Compound; Space group; Case; Theory; Remark; Result; experimental value
triclinic CaCd3C4O12; P-1, No. 2; -; mBJ; -; calculated band gap 5.9 eV; -
Ru3Rh; Pmmn; (010) surface, 6.5 Å film; DFT (PBE); -; "average nearest-neighbor distance 2.603 angstrom; vertical distance between the film's topmost and bottommost nuclei 4.248 angstrom; shortest interatomic contact 2.586 angstrom"; -
orthorhombic GeSe; -; 2D form, 3-layer; HSE06@PBE; -; electron affinity (EA) 3.4 eV; GeSe (Pnma): electron affinity 4.27 eV (ionisation energy less the band gap)
α-WC; -; selenium-on-carbon substitution (SeC), doped at 1 in 18, biaxially strained by -3% in the (0001) plane; DFT (PBE); -; "cell parameter a 2.836 angstrom; c 2.931 angstrom; average distance from the dopant site to its 6 nearest neighbors 2.329 angstrom; volume change per atom 1.729 %"; -
orthorhombic Ru2PAs; Pmc21, No. 26; -; PET-OMat-S (machine-learned potential); -; volume 15 Å³ per atom; -
trigonal WMoSTe3; P3m1, No. 156; -; HSE06 hybrid DFT; -; "calculated largest spacing between adjacent energy levels near the Fermi level 0.908 eV; calculated E_LUMO − E_HOMO 0.908 eV"; -
trigonal MnCo2 intermetallic; P-3m1, No. 164; (0001) surface, 5.9 Å slab; DFT (PBEsol); doubtful: it includes the strain energy of another functional's geometry; surface energy γ 2.6 J m-2; -
tetragonal tantalum phosphide TaP; I41md, No. 109; (110) surface, 7.1 Å slab; DFT (PBE); -; WF 4.1 eV; -
tetragonal BaSr3F4I4; I4mm, No. 107; -; DFT (PBE); -; maximum zone-centre vibrational frequency of the computational cell 292.5 cm⁻¹; -
Cd5SSe2Te2; R3m; -; PET-MAD-S 1.6 (machine-learned potential); without LO-TO splitting; highest phonon wavenumber at q = 0 (without LO–TO splitting) 270 cm⁻¹; -
1T-PtS2; -; 2D form, 4-layer; HSE06@PBE; -; calculated minimum vertical band gap 1.567 eV; -
tetragonal barium titanium niobium oxide Ba2TiNbO6; P4/mmm, No. 123; -; PBEsol+U; -; DOS within ~0.4 eV of EF 0.232 states/eV per atom; -
Hf2VS3Te3; Cm; sheet, 1 layer; DFT-LDA; doubtful: the average over energy may be far from the value at the Fermi level itself, and can even change the other way; DOS within ~0.2 eV of EF 0.725 states/eV per atom; -
monoclinic RhPd2 intermetallic; C2/m, No. 12; (100) surface, 6.7 Å slab; MACE-MPA-0 (machine-learned potential); -; surface energy γ 1.7 J m-2; -
InBi; -; (100) film, about 12 Å thick, with P for the outermost Bi; DFT (PBEsol); -; WF 4.3 eV; -
GeSiO4; Cmmm; -; WC; -; calculated band gap 2.9 eV; -
orthorhombic yttrium scandium iron phosphide Y3Sc3FeP2; Amm2, No. 38; -; PET-OMat-S (machine-learned potential); -; incompressibility 68 GPa; -
1T-TaS2; -; 2D form, 2-layer; PBE+D3(BJ); -; DOS within ~0.2 eV of EF 0.484 states/eV per atom; -
rhombohedral AuAg intermetallic; R-3m, No. 166; cadmium-on-gold substitution (CdAu), doped with 25% cadmium; rSCAN; -; DOS within ~0.4 eV of EF 0.282 states/eV per atom; -
rhombohedral InSbSeTe2; R3m, No. 160; 2D form, thickness 1 layer; PBE+D3(BJ); doubtful; electron affinity (EA) 4.3 eV; -
triclinic H5As3O10; P-1, No. 2; -; HSE06@PBE; -; calculated band gap 5.0 eV; -
hexagonal MgIn5 intermetallic; P-62m, No. 189; (10-10) surface, 5.0 Å slab; r2SCAN meta-GGA; doubtful: the k-mesh, or the interpolation on it, may be too coarse; DOS within ~0.2 eV of EF 0.696 states/eV per atom; -
orthorhombic Al2In2PAs3; Amm2, No. 38; -; r2SCAN meta-GGA; doubtful: it includes the strain energy of another functional's geometry; ΔE_mix vs. Amm2 In4PAs3 and Amm2 Al4PAs3 13.30 meV atom⁻¹; -
tetragonal HfNbCN; P4/mmm, No. 123; -; DFT (PBE); -; "cell parameter a 3.185 angstrom; c 4.556 angstrom; theoretical density 10.69 g cm⁻³; average nearest-neighbor distance 2.252 angstrom; shortest interatomic contact 2.252 angstrom"; -
hexagonal Mg4SSe3; P-6m2, No. 187; (11-20) surface, 8.9 Å slab; DFT (PBEsol); -; calculated minimum vertical band gap 2.290 eV; -
trigonal lead germanide PbGe7; P3m1, No. 156; neutral germanium-site vacancy (VGe) (site 4 of 7), 32-atom simulation cell; DFT (PBEsol); -; DOS within ~0.4 eV of EF 0.244 states/eV per atom; -
TiSnS4; P2/m; sheet, 1 layer; DFT-LDA; -; DOS within ~0.2 eV of EF 0.160 states/eV per atom; -
GeSi3; R3m; (11-20) surface, 7.8 Å film, hydrogen-capped; MS2; -; ionisation energy 5.0 eV; -
fcc Sr; -; -; MACE-MPA-0 (machine-learned potential); -; incompressibility 14 GPa; bulk modulus 11.6 GPa (fcc)
rhombohedral Al2CS; R3m, No. 160; arsenic-on-sulfur substitution (AsS), substituted fraction x = 1/7; DFT (PBEsol); -; "cell parameter a 3.448 angstrom; c 18.17 angstrom; average distance from the dopant site to its 4 nearest neighbors 2.391 angstrom; volume change per atom 1.268 %"; -
HfZr2Ti2N5; Cm; O substituting for N (next to 1 Hf, 1 Ti and 4 Zr), 1 in 15; r2SCAN meta-GGA; -; DOS within ~0.4 eV of EF 0.367 states/eV per atom; -
ZrTiS2; P4mm; -; PET-OMat-S (machine-learned potential); -; ΔHf -1.4 eV per atom; -